orthorhombic InYZn in Imm2 by r2SCAN meta-GGA → volume per atom 22.7 A^3/atom
triclinic C14H16N2Se6 in P-1, at 4 GPa by MVS → theoretical bandgap energy 0.95 eV
tetragonal Li3MgMo2Pd18 in I4mm by SevenNet-0 (machine-learned potential) → volume per atom 15.2 A^3/atom
tetragonal Al4RhScSn in P4/mmm, +1% biaxial strain in the (100) plane, other dimensions held by r2SCAN meta-GGA → DOS near E_F (about ±0.2 eV) 0.304 states/eV per atom, strain energy E_s 2.896 meV per atom, mean in-plane stress σ_∥ (positive = tensile) 2.492 GPa
rhombohedral AuCd6 in R-3 by HSE06 hybrid DFT → volume per atom 21.2 A^3/atom
orthorhombic CN2Nb2W2 in Imm2 by DFT (PBEsol) → theoretical bandgap energy 0.00 eV
TaCo3B2 in P6/mmm by HSE12s → theoretical bandgap energy 0.00 eV
andalusite (Al2O5Si) by rigid-ion Morse (force field) → volume per atom 10.5 A^3/atom [measured: volume = 10.70 Å³/atom (298 K, diffraction)]
Si2GeC3 in Cm, -0.8% biaxial strain in the (100) plane by DFT (PBEsol) → theoretical smallest valence-to-conduction band gap at the same k-point 1.487 eV
BaIn2Te4 in I422 by HSE06 hybrid DFT → electron effective mass m* 0.25 m₀
tetragonal Au5Zn3 in P4/mmm, at 10 GPa by DFT-LDA → DOS near E_F (about ±0.2 eV) 0.234 states/eV per atom
orthorhombic Pt8TaV in Cmmm, on the lattice of ZrTaPt8 by DFT (PBEsol) (remark: doubtful: the average over energy may be far from the value at the Fermi level itself, and can even change the other way) → DOS near E_F (about ±0.2 eV) 1.216 states/eV per atom
Mg3Ag2P2Te in P4/mmm by r2SCAN meta-GGA → volume per atom 19.9 A^3/atom
RuCu3Al4 in P4/mmm by HSE06 hybrid DFT → single-crystal elastic constant C33 175.2 GPa, single-crystal elastic constant C44 105.1 GPa, Poisson's ratio (Voigt–Reuss–Hill average) 0.324, longitudinal sound speed in the polycrystalline material 5.902 km s⁻¹, aggregate shear-wave velocity V_S 3.013 km s⁻¹, Debye temperature derived from elastic moduli 425.7 K
cubic CrTl in Fd-3m by r2SCAN meta-GGA → volume per atom 21.7 A^3/atom
InBPSb in P-4m2 by mBEEF → heat of formation 0.20 eV per atom
monoclinic AlN2Y in C2/m by HSE06@PBE → theoretical bandgap energy 2.11 eV
tetragonal MgPb2Sc2 in P4/mbm by SevenNet-l3i5 (machine-learned potential) → G_VRH 20.28 GPa, isotropic Young's modulus in the Voigt–Reuss–Hill (VRH) scheme 54.17 GPa, single-crystal elastic constant C11 74.14 GPa, single-crystal elastic constant C12 43.04 GPa, single-crystal elastic constant C13 47.01 GPa, single-crystal elastic constant C33 70.75 GPa
orthorhombic Ir2NiPb2SiTi3 in Amm2 by DFT (PBEsol) → heat of formation -0.39 eV per atom
tetragonal Ge2Ni2RuW in P4mm by HISS → volume per atom 13.2 A^3/atom
monoclinic CrLiS2 in C2/m by PBEsol+U → magnetization M 0.00 μB/atom
trigonal FeIO6Rb in P312, at 5 GPa by DFT (PBEsol) → volume per atom 14.4 A^3/atom
orthorhombic Ag2Au3Pd4 in Immm by PET-MAD-S 1.6 (machine-learned potential) → heat of formation -0.08 eV per atom
monoclinic Al7Cu4NiRh2 in C2/m by PET-OMat-S (machine-learned potential) → heat of formation -0.53 eV per atom
monoclinic CoIn in C2/m by DFT (PBEsol) → volume per atom 16.1 A^3/atom
tetragonal Ca2HfO4 in I4/mmm, at 15 GPa by MACE-MPA-0+D3(BJ) (machine-learned potential) → bulk elastic modulus 206 GPa
tetragonal CeFeGe2Mn in I-4m2 by r2SCAN meta-GGA → theoretical bandgap energy 0.00 eV
trigonal Hg5MgTe6 in P3m1 by SevenNet-0 (machine-learned potential) → volume per atom 36.6 A^3/atom
trigonal AlBNSb in P3m1 by HSE06 hybrid DFT → theoretical bandgap energy 0.00 eV
AuCuBi2O2S2 in P-4m2 by r2SCAN+D3(BJ) → theoretical bandgap energy 0.58 eV
monoclinic ordered In0.4Al0.6N in C2/m, +1% biaxial strain in the (001) plane by DFT (PBEsol) → volume per atom 10.2 A^3/atom
tetragonal CrIr6Ta in P4/mmm by OFR2 → heat of formation -0.43 eV per atom